First-principles data

PBEsol gives NiAs-type PtSb (P6$_3$/mmc, no. 194) a ΔH$_f$ of -0.42 eV per atom. When it is measured, the formation enthalpy is -105 kJ/mol, or -0.545 eV/atom (298.15 K, direct synthesis calorimetry).

PET-MAD-S 1.6 (machine-learned potential) predicts that tetragonal ordered CsI$_{0.5}$Br$_{0.5}$ (P4/mmm, no. 123) has a ΔH$_f$ of -2.02 eV per atom.

PBEsol gives tetragonal Bi$_4$Au$_2$YLu (P4mm, no. 99) a ΔH$_f$ of -0.52 eV per atom.

PBEsol gives hexagonal ordered Si$_{0.25}$Ge$_{0.75}$ (P$\bar{6}$m2, no. 187) a ΔH$_f$ of 0.02 eV per atom.

PET-OMat-S (machine-learned potential) predicts that beta′-ZnAg (Pm$\bar{3}$m, no. 221) has a ΔH$_f$ of -0.05 eV per atom. When it is measured, the formation enthalpy is -13 kJ/mol, or -0.068 eV/atom.

r²SCAN predicts that GdBa$_2$SbO$_6$ double perovskite (remark: doubtful: it includes the strain energy of another functional's geometry) has a ΔH$_f$ of -2.94 eV per atom.

PBEsol gives tetragonal Al$_5$Mo$_3$ (P4/mmm, no. 123) (remark: doubtful: it includes the strain energy of another functional's geometry) a ΔH$_f$ of -0.12 eV per atom.

PBEsol gives tetragonal ordered PbHf$_{0.5}$Ti$_{0.5}$O$_3$ (P4/mmm, no. 123) a ΔH$_f$ of -2.50 eV per atom.

WC predicts that cubic Nb$_4$GeC$_3$ (P$\bar{4}$3m, no. 215) has a ΔH$_f$ of 0.15 eV per atom.

PBE gives orthorhombic ordered LaSi$_{0.5}$Ge$_{0.5}$ (Pmn2$_1$, no. 31) (remark: doubtful: it includes the strain energy of another functional's geometry) a ΔH$_f$ of -0.73 eV per atom.

LAK gives orthorhombic SnCuNi$_2$ (Amm2, no. 38) (remark: doubtful: it includes the strain energy of another functional's geometry) a ΔH$_f$ of 0.04 eV per atom.

PBE gives rhombohedral InGa$_6$As$_3$Sb$_4$ (R3m, no. 160) a ΔH$_f$ of -0.18 eV per atom.